Task: estimate the DFT (LDA) result for NaPbTlBr6 (P312).
Answer: CBM effective mass 0.65 m_e

Q: What does DFT-PBEsol give for W3TiC4 (Pmm2)?
A: The room-temperature resistivity is 55 μΩ-cm.

Q: What does DFT (LDA) give for rock-salt barium oxide (Fm-3m) (under 2 GPa pressure) (remark: without LO-TO splitting)?
A: The ω_max(Γ) is 100 cm-1.
Experiment gives BaO (Fm-3m) at ambient pressure a highest zone-centre phonon of 146 cm⁻¹ (infrared TO mode).

Task: estimate the SevenNet-l3i5 (machine-learned potential) result for Co2 Hf1 In1 (Fm-3m).
Answer: softest optical mode frequency at q = 0 (negative if unstable) 97.60 cm-1

Q: What does rMS-RPBEl give for In1 La1 Se2 (P2_1)?
A: The formation energy is -1.3 eV atom⁻¹.

Q: What does PBEsol+SOC give for Au1 Ba1 Cu1 F6 (C2)?
A: The magnetization M is 0.0 μB per atom.

Q: What does HISS give for N1 Nb1 V2 (C2/m)?
A: The average DOS within approximately ±0.2 eV of the Fermi level is 0.317 states/eV per atom and the average Fermi velocity is 4.650 10⁵ m/s.

Q: What does DFT-r2SCAN give for C1 Mo1 N1 Ta1 (P-3m1)?
A: The room-temperature resistivity is 36 μΩ-cm.

Task: estimate the DFT-PBEsol result for Ge4 Ta1 V4 Zr3 (I4mm).
Answer: formation energy -0.7 eV atom⁻¹

Task: estimate the DFT-PBEsol result for LiInAs (P-3m1).
Answer: polycrystalline shear modulus in the Voigt-Reuss-Hill approximation 27.56 GPa, aggregate Young's modulus Y (VRH) 68.34 GPa, elastic stiffness c11 83.56 GPa, elastic stiffness c12 21.17 GPa, elastic stiffness c13 25.04 GPa and elastic stiffness c33 84.38 GPa

Task: estimate the DFT-HSE06 result for Be1 Hg1 S4 Zn2 (R3m).
Answer: calculated band gap 2.0 eV

Task: estimate the DFT-PBEsol result for Ag2 As1 Bi1 O6 (C2) (uniaxially strained by -1.2% along [100]).
Answer: atomic volume 14 Å³/atom